Computed values

Cs3TlPb4Br12 (#6)
functional: DFT (PBE)
remark: doubtful: the cell and its end members may not have kept one structure
E_mix (ref. CsPbBr3 and TlPbBr3, both Pnma): 1.728 meV atom⁻¹

InGa3AsPSb2 (Cm), (010) surface, 10.5 Å film
functional: DFT (r2SCAN)
calculated VBM–CBM gap: 0.93 eV

PtGe2 (#58), (010) surface, 15.5 Å film
functional: PET-OMAD-S (machine-learned potential)
E_surf: 1.23 J m-2

Mo3GeSi5 (Fmm2)
functional: DFT (PBEsol)
DOS within ~0.4 eV of E_F: 0.136 states/eV per atom

Ga3P2As (#8)
functional: PBE0@PBE
calculated VBM–CBM gap: 2.70 eV

PbRu3O8 (#65), neutral V_O (next to 1 O, 1 Pb and 2 Ru), 24-atom cell
functional: optB88-vdW
DOS within ~0.4 eV of E_F: 0.676 states/eV per atom

SrCdF4 (#166), Ag_Sr, 1 in 4
functional: HSE06@PBE
calculated occupied-unoccupied gap: 2.612 eV
M_tot per cell: 1 Bohr magnetons
largest local spin magnetic moment μ_spin: 0.557 Bohr magnetons

AlInN2 (#115)
functional: AM05
V/N: 12.8 Å³ per atom

Ag2In3 (P-3m1), (0001) surface, 5.8 Å film
functional: DFT (PBEsol)
remark: doubtful
DOS within ~0.2 eV of E_F: 0.257 states/eV per atom

Ba4Ru2TaNbO12 (#139)
functional: MACE-MPA-0 (machine-learned potential)
heat of formation: -2.50 eV per atom

TaNbC (P3m1), (11-20) surface, 7.8 Å film
functional: DFT (PBE)
workfunction: 3.50 eV

W2GeSi3 (#65)
functional: DFT (PBEsol)
DOS within ~0.4 eV of E_F: 0.160 states/eV per atom
shear modulus (VRH average): 186.3 GPa
Hill Young's modulus E_H: 437.2 GPa

Ge2SSe3 (#5), P_Se (site 1 of 2), under +2% of biaxial strain in the (100) plane ({001} on the underlying tetragonal axes), 1 in 18
functional: DFT (PBE)
a: 10.94 Å
cell length b: 6.189 Å
c-axis length: 6.064 Å
mean distance between the dopant and its 2 nearest neighbours: 2.363 Å
ΔV/V (per-atom volumes): -0.285 %

YSc2GaN4 (#1)
functional: HSEsol
calculated VBM–CBM gap: 1.63 eV

ScGe2SbS5 (#156), nanosheet, 2 layers
functional: r2SCAN+rVV10
⟨d_NN⟩: 2.626 Å
thickness excluding van der Waals radii: 27.84 Å
average spacing between adjacent layers: 15.44 Å

Ti4Ni4SiGe3 (P-43m)
functional: DFT (PBEsol)
heat of formation: -0.76 eV per atom

MoAl5 (#182), (10-10) surface, 8.5 Å film
functional: PET-OMat-S (machine-learned potential)
E_surf: 1.91 J m-2

Fe2CoO3 (#139), (001) surface, 6.3 Å film
functional: DFT (PBE)
DOS within ~0.2 eV of E_F: 0.843 states/eV per atom
DOS spin polarization near E_F: -98.84 %
largest local spin magnetic moment μ_spin: 3.697 Bohr magnetons

SnGeS2Se2 (#12)
functional: PET-MAD-S 1.6+D3(BJ) (machine-learned potential)
V/N: 23.2 Å³ per atom

GaAl2As3 (#119), (100) surface, 6.1 Å film
functional: DFT (PBE)
⟨d_NN⟩: 2.475 Å
slab thickness d between the centres of the outermost atoms: 4.561 Å
minimum nearest-neighbour distance: 2.454 Å

2H-MoTe2 (P63/mmc), neutral Mo-on-Te antisite, under +1% of biaxial strain in the (0001) plane, 24-atom cell, Mo-rich
functional: r2SCAN+rVV10
remark: doubtful: it includes the strain energy of another functional's geometry
E_f: 4.00 eV

TiNb2Al9 (#12)
functional: r2SCAN+rVV10
DOS within ~0.4 eV of E_F: 0.257 states/eV per atom

Cu2GaInO4 (#164), (11-20) surface, 4.7 Å film
functional: SevenNet-l3i5 (machine-learned potential)
E_surf: 0.74 J m-2

BP (#119), As_P, under +1.6% of biaxial strain in the (001) plane, 1 in 16
functional: DFT (PBE)
calculated width of the largest electronic gap close to E_F: 1.020 eV
calculated occupied-unoccupied gap: 1.020 eV
measured: undoped BP (adamantine, F-43m): band gap 2.0 eV (300 K)

Ta3N5 (Cmcm), (001) surface, 10.3 Å film
functional: PW91
VBM depth below vacuum: 4.72 eV
measured: Ta3N5 (orthorhombic, Cmcm): ionisation energy 6.2 eV (nanostructure, UPS)

InGaAs2 (#156), (11-20) surface, 6.2 Å film
functional: DFT (PBEsol)
VBM depth below vacuum: 5.25 eV

Y2Pt2BiSb (#160)
functional: DFT (PBE)
a: 4.722 Å
c-axis length: 23.16 Å
ρ: 10.01 g/cm3
⟨d_NN⟩: 2.858 Å
minimum nearest-neighbour distance: 2.829 Å

AuCu3-type YIn3 (Pm-3m), (111) surface, 10.5 Å film
functional: WC
remark: doubtful
DOS within ~0.2 eV of E_F: 0.484 states/eV per atom

berlinite AlPO4 (P3121)
functional: DFT (r2SCAN)
electron band mass: 0.51 m0

layered perovskite K2NiF4, neutral V_F (2-fold site), 28-atom cell
functional: DFT (r2SCAN)
calculated width of the largest electronic gap close to E_F: 0.703 eV
calculated occupied-unoccupied gap: 0.213 eV

3C-BaRuO3, Pb_Ba, 1 in 7
functional: DFT (PBEsol)
remark: doubtful
ΔE_sub: 4.39 eV

Co2Al5 (#194), neutral V_Co (12-fold site), 28-atom cell, Al-rich
functional: rev-vdW-DF2
E_f: 0.61 eV